Calculated properties

Ta2Ti3Si3 [Ama2, No. 40]; r2SCAN+SOC; electronic density of states near the Fermi level (within about 0.4 eV): 0.702 states/eV per atom
Al3Co6TaNiTi [Pmm2, No. 25]; LDA; electronic density of states near the Fermi level (within about 0.4 eV): 0.971 states/eV per atom; DOS spin polarization near E_F: -29.20 %; largest local magnetic moment (spin contribution): 1.221 μB
Al4Ag3 [I4/mmm, No. 139], substitutional Cu impurity at the Ag site (Cu_{Ag}) (next to 12 Ag), 1 of 15 replaced; r2SCAN+D3(BJ)-ATM; electronic density of states near the Fermi level (within about 0.4 eV): 0.286 states/eV per atom
NbTaCN [P3m1, No. 156]; LDA; electronic density of states near the Fermi level (within about 0.4 eV): 0.501 states/eV per atom
Ni; r2SCAN; electronic density of states near the Fermi level (within about 0.4 eV): 1.179 states/eV per atom; DOS spin polarization near E_F: -77.20 %; largest local magnetic moment (spin contribution): 0.809 μB; vs experiment: ordered moment = 0.62 μB (for Ni, neutron scattering)
rock-salt TiN [Fm-3m], Se substituting for N, 1 in 16; PBE; electronic density of states near the Fermi level (within about 0.4 eV): 0.441 states/eV per atom
rock-salt HfN [Fm-3m], C substituting for N, 1 in 16; r2SCAN+SOC; electronic density of states near the Fermi level (within about 0.4 eV): 0.288 states/eV per atom
ScBS3 [I-4m2, No. 119], substitutional Si impurity at the B site (Si_{B}), 1 of 5 replaced; PBEsol (remark: doubtful); electronic density of states near the Fermi level (within about 0.4 eV): 0.080 states/eV per atom
Rb2SbCl6 [Fm-3m, No. 225], neutral interstitial O (O_{i}), supercell of 36 atoms; r2SCAN (remark: doubtful: the average over energy may be far from the value at the Fermi level itself, and can even change the other way); electronic density of states near the Fermi level (within about 0.4 eV): 0.157 states/eV per atom
C15 Al2Ca, neutral Ca antisite on the Al site (Ca_{Al}), supercell of 24 atoms; PBEsol; electronic density of states near the Fermi level (within about 0.4 eV): 0.502 states/eV per atom
TiSn2NbS8 [P3m1], As substituting for S (site 2 of 8), 12.5% As; r2SCAN+rVV10; electronic density of states near the Fermi level (within about 0.4 eV): 0.315 states/eV per atom
Mo7Ti [Cmmm, No. 65]; r2SCAN; electronic density of states near the Fermi level (within about 0.4 eV): 0.506 states/eV per atom
Ge2SiC [R3m, No. 160], substitutional Sb impurity at the Si site (Sb_{Si}), 1 of 7 replaced; LDA; electronic density of states near the Fermi level (within about 0.4 eV): 0.189 states/eV per atom
Cu3InO2 [R-3m, No. 166]; PBEsol; electronic density of states near the Fermi level (within about 0.4 eV): 0.110 states/eV per atom
1T-TiSe2; r2SCAN+D3(BJ)-ATM; electronic density of states near the Fermi level (within about 0.4 eV): 0.234 states/eV per atom
Heusler Pd2LiGe [Fm-3m, No. 225], neutral Ge antisite on the Pd site (Ge_{Pd}), supercell of 32 atoms; LDA; electronic density of states near the Fermi level (within about 0.4 eV): 0.390 states/eV per atom
Li2MnCoP2 [P-4m2], Zn substituting for Co, 1 in 8; r2SCAN; electronic density of states near the Fermi level (within about 0.4 eV): 0.410 states/eV per atom
In2Ni3S2 shandite, neutral In vacancy (V_{In}) (8-fold site), supercell of 28 atoms; PBEsol; electronic density of states near the Fermi level (within about 0.4 eV): 0.484 states/eV per atom
Zr4Co7Si6 [Im-3m], neutral Zr vacancy, 34-atom cell; SCAN; electronic density of states near the Fermi level (within about 0.4 eV): 0.431 states/eV per atom
Nb2TiCN2 [Imm2, No. 44]; PBEsol; electronic density of states near the Fermi level (within about 0.4 eV): 0.367 states/eV per atom
dyscrasite (Ag3Sb) [Pmm2, No. 25], substitutional Zn impurity at the Ag site (Zn_{Ag}) (site 2 of 3), 4.17% Zn-doped, under -0.5% (001) epitaxial strain; PBE+D4; electronic density of states near the Fermi level (within about 0.4 eV): 0.275 states/eV per atom
Cu5Zr [F-43m, No. 216]; PBEsol; electronic density of states near the Fermi level (within about 0.4 eV): 0.459 states/eV per atom
tetragonal Al3Zr, substitutional Hg impurity at the Al site (Hg_{Al}) (site 3 of 3), Hg doping level: 4.17%; PBEsol; electronic density of states near the Fermi level (within about 0.4 eV): 0.272 states/eV per atom
Ti3LiS6 [P-3m1, No. 164]; PBE+D3(BJ); electronic density of states near the Fermi level (within about 0.4 eV): 0.353 states/eV per atom
NbTaHfC3 [P3m1, No. 156], substitutional Zr impurity at the Ta site (Zr_{Ta}), 1 of 4 replaced; SCAN; electronic density of states near the Fermi level (within about 0.4 eV): 0.262 states/eV per atom
Ti2ZrNbSi4 [Pm, No. 6]; r2SCAN; electronic density of states near the Fermi level (within about 0.4 eV): 0.402 states/eV per atom
Si4GeC3 [P-43m, No. 215]; PBEsol (remark: doubtful); electronic density of states near the Fermi level (within about 0.4 eV): 0.121 states/eV per atom
HfZrTiN3 [P3m1]; WC; electronic density of states near the Fermi level (within about 0.4 eV): 0.334 states/eV per atom
NiAuIn2 [C2/m], Pt substituting for Ni (next to 2 Au, 6 In and 2 Ni), 16.7% Pt; PBEsol; electronic density of states near the Fermi level (within about 0.4 eV): 0.397 states/eV per atom
WTaS2Se2 [P3m1, No. 156], neutral native S interstitial (S_{i}), supercell of 24 atoms; r2SCAN+rVV10; electronic density of states near the Fermi level (within about 0.4 eV): 0.279 states/eV per atom
ordered HfSnSe2Te1.5S0.5, 2D form; r2SCAN; electronic density of states near the Fermi level (within about 0.4 eV): 0.233 states/eV per atom
VSe2 [P-3m1, No. 164], neutral vanadium vacancy (Vac_{V}), biaxial ε_∥ = +1.5% on (0001), 24 atoms/cell; PBE+D3(BJ); electronic density of states near the Fermi level (within about 0.4 eV): 0.651 states/eV per atom; DOS spin polarization near E_F: 5.97 %; net magnetic moment of the simulation cell (spin only): 2.428 μB; largest local magnetic moment (spin contribution): 0.593 μB